DFT results

[DFT (PBEsol)] NaScO2 (R-3m), Pb substituting for Na, under +4.5% of biaxial strain in the (0001) plane, 1 in 7: cell parameter a = 3.292 Å, c-axis lattice parameter = 16.38 Å, ⟨d⟩ from the doped site to its 6 NNs = 2.590 Å, ΔV_atom/V_atom = 3.068 %
[DFT (PBEsol)] HfTi2NbN4 (P3m1), Mo substituting for Ti (site 1 of 2), 1 in 8: electronic density of states near the Fermi level (within about 0.4 eV) = 0.415 states/eV per atom
[PBEsol0] (100) anti-Ruddlesden-Popper Ca4P2O surface, 9.0 Å slab: CBM depth below vacuum = 1.6 eV
[optB86b-vdW] monoclinic ZrSnS2Se2 (P2/m) (remark: doubtful: it includes the strain energy of another functional's geometry): ΔH_f = -0.9 eV per atom
[SevenNet-0 (machine-learned potential)] monoclinic LaYNb2O8 (C2), neutral O vacancy (site 3 of 4), 24-atom supercell, elemental reference states: formation energy = 6.0 eV
[DFT-LDA] hexagonal InTe (P6_3/mmc) (remark: doubtful: the gap is so narrow that the bands may be inverted): harmonic mean of the directional hole effective masses = 0.072 m_e; vs measured: InTe (tetragonal, I4/mcm): hole mass = 0.26 m_e
[PBEsol+D3] (010) triclinic La3SiI5 surface (P-1), 8.7 Å slab: CBM depth below vacuum = 3.5 eV
[DFT-LDA] NbMoSe4, Ga substituting for Nb in a sheet, 16.7% Ga (remark: doubtful): electronic density of states near the Fermi level (within about 0.4 eV) = 0.488 states/eV per atom
[HSE06@PBE] stishovite (SiO2) (P42/mnm), (100) surface, 8.5 Å film: computed bandgap = 6.5 eV; vs measured: bulk SiO2 (P42/mnm): optical gap = 8.75 eV (single crystal, 290 K, optical absorption threshold)
[DFT (PBEsol)] (001) bcc Fe surface (Im-3m), 11.3 Å slab: net magnetic moment μ = 2.5 μB/atom
[optB88-vdW] monoclinic Ag3Cu3Sn2 (Pm), Ni-for-Ag substitution (site 2 of 3), 16.7% Ni substitution: electronic density of states near the Fermi level (within about 0.4 eV) = 0.282 states/eV per atom
[r²SCAN+D3(BJ)] monoclinic BiSb3Se6 (Cm), 2D slab, 2L: cleavage energy E_cl = 0.3 J m-2
[AM05] trigonal AgCrTe2 (P-3m1): net magnetic moment μ = 0.8 μB/atom
[LAK] (001) orthorhombic Ag2SO4 surface (Fddd), 9.2 Å slab: CBM depth below vacuum = 4.8 eV
[rev-vdW-DF2] monoclinic ZrSnS4 (P2/m), 2D slab, 3L: VBM depth below vacuum = 6.7 eV
[DFT (PBEsol)] (001) orthorhombic MoFe2B4 surface (Immm), 18.7 Å slab: electronic density of states near the Fermi level (within about 0.2 eV) = 0.508 states/eV per atom, degree of spin polarisation around E_F = -53.91 %, largest atomic spin magnetic moment = 1.527 μB